1. Ge1 O6 Sn1 Zn2 in R3, biaxial ε_∥ = -0.8%, (10-10) plane: PBEsol volume 10.3 Å³ per atom
2. H2 Hg1 O4 Si1 in Pm: HSE06 calculated band gap 2.39 eV
3. ordered AlP0.5As0.5 in R3m: PBEsol hole mass (harmonic mean over directions) 0.277 m_e
4. Ga3 N6 Sc2 Y1 in Cm: PET-OMat-S (machine-learned potential) formation energy -0.92 eV per atom
5. In6Sn in C2/m, -0.75% biaxial strain in the (001) plane: PBEsol lattice constant a 22.31 Å, lattice constant b 4.925 Å, lattice constant c 3.258 Å, density 7.512 g/cm³, mean distance to the nearest neighbour 3.176 Å, shortest distance from Sn to its first shell of neighbours 3.216 Å
6. paratellurite (tellurium dioxide), biaxial ε_∥ = +1.5%, (100) plane: PBEsol electron effective mass 0.92 electron masses
7. Bi1 Sb1 Se4 Sn1, atomically thin sheet: HSE06 calculated band gap 0.72 eV
8. Sb4 Si3 in Fd-3m: SevenNet-0 (machine-learned potential) volume 26.4 Å³ per atom
9. Sb7 W3 in Im-3m: SevenNet-0 (machine-learned potential) shear modulus (Hill average) 30.57 GPa, Young's modulus (Hill average) 84.62 GPa, elastic constant C11 153.9 GPa, elastic constant C12 105.2 GPa, elastic constant C44 35.60 GPa, Poisson's ratio (Hill average) 0.384
10. Al3AsSb2 in P3m1, -3% biaxial strain in the (10-10) plane: revTPSS volume 26.2 Å³ per atom
11. Co1 Fe1 Pt1 Ti1 in P4mm: PBE density of states within about 0.2 eV of the Fermi level 0.919 states/eV per atom, mean Fermi velocity 2.112 10⁵ m/s, spin polarisation near the Fermi level -69.11 %, largest spin moment on one atom 2.218 μB
12. Ge1 Si1 Sn1 in Imm2, +1% uniaxial strain parallel to [100]: PBE energy relative to the unstrained cell 0.500 meV/atom, uniaxial stress, positive in tension 0.748 GPa
13. Al4 As1 P2 Sb1 in Pmm2: LDA longitudinal speed of sound in a polycrystal 6.242 km/s, transverse speed of sound in a polycrystal 3.546 km/s, elastic Debye temperature 415.9 K
14. CuI in P-3m1: LDA calculated band gap 1.79 eV; vs experimental value: CuI (zincblende, F-43m): band gap = 3.1 eV
15. Fe1 Mn2 Pt1 Zn4 in Pmmm: PET-OMat-S (machine-learned potential) volume 13.8 Å³ per atom
16. B2 CoGa in Pm-3m: PBE lattice constant a 2.891 Å, density 8.845 g/cm³, mean distance to the nearest neighbour 2.503 Å; vs experimental value: a = 2.878 Å (diffraction)